Computed values

[DFT-r2SCAN] Rb3NCl6 (Immm, #71): volume per atom = 33.3 Å³/atom
[HSEsol] magnesium telluride (F-43m, #216): volume per atom = 33.2 Å³/atom [observed: MgTe (P63mc): volume 32.42 Å³/atom (diffraction)]
[rev-vdW-DF2] H4S3Br2 (C2, #5): volume per atom = 20.0 Å³/atom
[DFT-r2SCAN] lead diselenide (I4/mcm, #140): volume per atom = 27.3 Å³/atom
[DFT-r2SCAN] Ti3NbHg2C2 (P3m1, #156): volume per atom = 15.0 Å³/atom
[r2SCAN+rVV10] Tl2Hg3Se4 (Pnma, #62): volume per atom = 28.1 Å³/atom [observed: Tl2Hg3Se4 (C2/c): volume 27.26 Å³/atom (293 K, diffraction)]
[DFT-r2SCAN] VPdSi (Pnma, #62): volume per atom = 14.2 Å³/atom
[DFT-PBE] KInIBr (P4/mmm): volume per atom = 41.3 Å³/atom
[DFT-PBEsol] TlAuS2 (P4/mbm): volume per atom = 23.9 Å³/atom
[DFT-PBE] CsNiI3 (P63/mmc, #194): volume per atom = 39.5 Å³/atom [observed: volume 36.41 Å³/atom (100 K, diffraction)]
[DFT-PBEsol] Tl2Ag3InTe4 (Pmn21): volume per atom = 28.6 Å³/atom
[optB86b-vdW] PbHgF4 (Fddd, #70): volume per atom = 16.0 Å³/atom
[DFT-r2SCAN] RbLi2F3 (Cmcm, #63): volume per atom = 14.5 Å³/atom
[r2SCAN+U] NaNiMoF6 (P42nm, #102): volume per atom = 12.8 Å³/atom
[DFT-r2SCAN] AgHgF4 (P4/mbm, #127): volume per atom = 14.0 Å³/atom
[DFT-r2SCAN] Sc2Fe3Os (P63/mmc, #194): volume per atom = 15.1 Å³/atom